Simulation summary

- WTiC₂ [Pmm2]: DFT (PBEsol) (remark: without LO-TO splitting) highest zone-center phonon frequency 640 cm-1
- IrCu [P4/mmm]: DFT-LDA elastic Debye temperature 313.7 K
- SnZn₂O₃ [I4/mmm]: DFT (PBEsol) density of states within about 0.2 eV of the Fermi level 0.125 states/eV per atom
- B3 AlP, +1.2% shear strain between [110] and [001]: GW (G0W0 from LDA) computed band gap 2.33 eV; vs measured: unstrained AlP (F-43m): band gap = 2.5 eV